Computed values

1. CsGaTe2 in C2/c: r2SCAN+rVV10 volume 39.6 Å³/atom
2. TlPb2 in P-3m1, #164: GGA-PBEsol volume 29.6 Å³/atom
3. NaLaAuBi in F-43m: r2SCAN+rVV10 volume 27.2 Å³/atom
4. CoBeB in P-62m, #189: r2SCAN meta-GGA volume 7.5 Å³/atom
5. Sc2O2Te in P2_1/m, #11: r2SCAN meta-GGA volume 17.1 Å³/atom
6. VNiGa in F-43m, #216: r2SCAN meta-GGA volume 14.0 Å³/atom
7. K2CN2 in C2/m, #12: r2SCAN meta-GGA volume 17.9 Å³/atom
8. TiCr2SiB4 in Pmmm, #47: r2SCAN meta-GGA volume 8.8 Å³/atom
9. Ca2FeNbO6 in R3: r2SCAN+U volume 11.9 Å³/atom
10. TaOBr2 in C2/m, #12: vdW-DF-cx volume 22.5 Å³/atom
11. NiSeS in I4/m, #87: r2SCAN+rVV10 volume 18.9 Å³/atom
12. Ag2BeSiTe4 in I-42m, #121: HSE06 hybrid DFT volume 28.2 Å³/atom
13. Gd2Ge2O7 in P1, #1: r2SCAN meta-GGA volume 13.0 Å³/atom [experimental value: volume 13.02 Å³/atom (diffraction)]
14. HgZnBe2Te4 in Pc: r2SCAN+rVV10 volume 26.4 Å³/atom
15. Ca2RhVO6 in P2_1/c, #14: r2SCANh volume 10.8 Å³/atom
16. Ga2TiO5 in Cmcm, #63: HSE06 hybrid DFT volume 11.1 Å³/atom
17. ZrTaB4 in Immm, #71: r2SCAN meta-GGA volume 9.6 Å³/atom
18. La2NiTiO6 in P21/c: r2SCAN+U volume 12.2 Å³/atom
19. KTlSc4Te8 in C2/m, #12: GGA-PBEsol volume 33.2 Å³/atom
20. CsScBr4 in P21/c: HSE06 hybrid DFT volume 40.4 Å³/atom
21. MoON in P2_1/m, #11: r2SCAN meta-GGA volume 12.6 Å³/atom
22. Zn(NO3)2 in R-3, #148: r2SCAN+rVV10 volume 10.7 Å³/atom
23. Cu2MoO4 in C2/c, #15: r2SCAN meta-GGA volume 16.5 Å³/atom
24. GaI in Cmcm: r2SCAN+rVV10 volume 31.7 Å³/atom